ScSn2BiO6 (Imm2, orthorhombic) by optB86b-vdW (remark: doubtful: the gap is so narrow that the bands may be inverted) => average electron effective mass 0.62 m_e
Ag2CuAl2 (Immm, orthorhombic) by PBE => unit-cell parameter a 2.982 Å, cell parameter along the b axis 3.923 Å, c-axis length 13.59 Å, crystal density 6.962 g/cm3, mean nearest-neighbour distance 2.674 Å, distance from aluminum to the closest atom in its first coordination shell 2.623 Å
HfZrSiGeTe8, nanosheet, uniaxial Δa/a0 = +2% at fixed transverse dimensions, with a the shortest lattice vector by r²SCAN => harmonic mean of the directional hole effective masses 1.046 m_e, strain energy per atom 3.201 meV per atom, 2D uniaxial stress σ (positive in tension) 1.356 N/m
cerussite (lead(II) carbonate) (Pnma, orthorhombic), +1% (001) biaxial strain by PBE => V/N 14.2 Å^3/atom [measured: unstrained PbCO3 (Pnma): volume = 13.50 Å³/atom (diffraction)]
lutetium orthotantalate (LuTaO4) (P-4m2, tetragonal) by r²SCAN => harmonic mean of the directional hole effective masses 1.481 m_e
8H-carborundum, ε_biax = +1.5% in the (0001) plane, all other strains zero by GFN1-xTB (tight binding) => calculated band gap 2.15 eV [measured: unstrained SiC (8H, P63mc): band gap = 2.86 eV (indirect, exciton gap)]
dibismuth tritelluride (Bi2Te3), nanosheet, in-plane εxx = εyy = -0.5% by PBEsol => lowest ω_opt(Γ) (< 0 if imaginary) 37.40 cm-1
indium(II) selenide (InSe) (I4/mcm, tetragonal), [001] axis strained uniaxially by -3% by r²SCAN => mean transverse strain ε_trans 0.867 %